DFT results

Compound  Symmetry  System  expt.  Method  Remark  Result
ZnAgVO4  #82  -  -  DFT (PBEsol)  -  bulk modulus B 51 GPa
Cs2Ag3H5  #12  in the unit cell of Cs2Na3H5  -  DFT (PBEsol)  without LO-TO splitting  top zone-centre optical mode 1524 cm^-1
Mg2Si  #225  +1% biaxial strain parallel to (111)  unstrained Mg2Si (Fm-3m): volume 21.34 Å³/atom (diffraction)  r2SCAN meta-GGA  -  average volume per atom 21.5 Å3/atom
Sr2CuIn3  #8  -  -  r2SCAN meta-GGA  -  formation energy from the elements -0.45 eV/atom
cubic spinel CdIn2O4  -  uniaxial strain ∥ [001]: -0.5%  unstrained CdIn2O4 (Fd-3m): volume 13.75 Å³/atom (diffraction)  PET-OMat-S (machine-learned potential)  -  average volume per atom 14.5 Å3/atom
AuCu4  I4/m  -  -  r2SCAN meta-GGA  -  softest optical mode frequency at q = 0 (negative if unstable) 117.5 cm^-1
ordered HfTa0.5Nb0.5Si  #71  -  -  DFT (PBEsol)  doubtful: it relaxed to a cell whose proportions differ from the given one's by over 8%  mean density of states in a window of roughly ±0.4 eV centred on EF 0.485 states/eV per atom; highest Γ-point phonon frequency of the simulation cell 373.7 cm^-1
Li3NbO4  #139  at 6 GPa  -  DSH  -  theoretical minimum vertical band gap 3.569 eV
MgHfIrGa  #216  -  -  WC  -  theoretical energy band gap 1.03 eV
AtBr3  #36  -  -  DD-r²SCANH  -  theoretical minimum vertical band gap 1.910 eV
SrMgC2O6  R-3  -  -  HSE06 hybrid DFT  -  calculated density 3.329 g/cm3; mean nearest-neighbour distance 1.491 Å; cell length a 4.914 Å; lattice parameter c 16.60 Å; mean distance between the magnesium site and the 6 closest atoms 2.080 Å
AgCu8  #139  +2.4% biaxial strain parallel to (001)  -  BEEF-vdW  doubtful  energy relative to the unstrained structure 3.977 meV/atom
ThOsH6  #166  at 4 GPa  -  DFT (PBEsol)  -  average volume per atom 8.0 Å3/atom
ZrRuNiMg  #216  -  -  DFT (PBEsol)  -  θD from the mean sound velocity 386.6 K
Pt  #194  -  -  r2SCAN meta-GGA  without LO-TO splitting  top zone-centre optical mode 182 cm^-1
LiAgSe  #31  -  -  r2SCAN meta-GGA  -  average volume per atom 20.1 Å3/atom